When MnP-type palladium monogermanide is calculated with PET-MAD-S 1.6 (machine-learned potential), the volume is 16 Å³/atom. In the lab, PdGe (Pnma) shows a volume of 15.75 Å³/atom (diffraction).
We ran DFT-PBE on a V_S× center (site 5 of 7) in ordered WSe0.25S1.75 (space group Cm) (relative to the pure elements, supercell of 24 atoms) (remark: doubtful: it includes the strain energy of another functional's geometry) and found that its formation energy is 2.9 eV.
We ran SevenNet-0 (machine-learned potential) on ordered Mg0.2Cd0.6Zn0.2Te (space group R3m) (remark: without LO-TO splitting) and found that its highest zone-center phonon frequency is 252 cm-1.
We ran r²SCAN+D3(BJ) on the (110) surface of zinc blende gallium(III) antimonide (space group F-43m) (d_slab = 8.8 Å) and found that its ionization energy is 4.8 eV. When it is measured, the ionisation energy is 4.91 eV ((110) face).
We ran DFT-PBEsol on P substituting for S in CsCrS2 (space group R-3m) (1 in 14) and found that its net spin moment of the cell is 20 μB and its largest spin moment on one atom is 2.714 μB.
When the (11-20) surface of magnesium tin arsenide (MgSnAs2) (space group R3m) (d_slab = 8.6 Å) is calculated with DFT-PBEsol, the theoretical smallest direct gap is 0.587 eV.
We ran PET-MAD-S 1.6+D3(BJ) (machine-learned potential) on GeSi2N4 (space group P21/m) and found that its volume is 11 Å³/atom.
When a two-dimensional (2D) nanosheet of MnBiSbTe4 (space group R3m) (N = 2 layers) is calculated with DFT (LDA) (remark: doubtful), the electron affinity is 4.2 eV.
We ran r²SCAN+rVV10 on the (100) surface of polar orthorhombic zirconium oxide (d_slab = 5.3 Å) (remark: doubtful: the cells may differ in a second way, such as a distortion that only some of them made, so their differences needn't come from the stated change) and found that its ionization energy is 7.7 eV.
When a V_Sr× center in distrontium copper trioxide (space group Immm) (relative to the pure elements, supercell of 30 atoms) is calculated with MACE-MPA-0 (machine-learned potential), the formation energy is 5.6 eV.
When Sb substituting for Ge in GeSi4C (space group P3m1) (1 in 4) is calculated with PET-OMAD-S (machine-learned potential), the substitution energy is 0.7 eV.
We ran DFT-r2SCAN on a Mg_Na center in sodium chromium selenide (NaCrSe2) (space group R-3m) (substituted fraction x = 1/7) and found that its net spin moment of the cell is 22 μB and its largest spin moment on one atom is 3.294 μB.
When a two-dimensional (2D) nanosheet of ordered SnS1.5Se0.5 (space group Pmc21) (N = 2 layers) is calculated with PBE+D3(BJ) (remark: doubtful), the ionization energy is 6.1 eV.
When the (010) surface of zirconium platinum silicide (ZrPtSi2) (space group Pmc21) (d_slab = 13.9 Å) is calculated with DFT-PBE (remark: doubtful: it includes the strain energy of another functional's geometry), the surface energy is 2.3 J/m2.
We ran vdW-DF-cx on the (11-20) surface of IrCu (space group R-3m) (8.0 Å film) and found that its density of states within about 0.2 eV of the Fermi level is 1.214 states/eV per atom.
When an O_i× center in barium arsenide (Ba4As3) (space group I-43d) (supercell size: 28 atoms) is calculated with PBE+D3(BJ), the density of states within about 0.4 eV of the Fermi level is 0.623 states/eV per atom.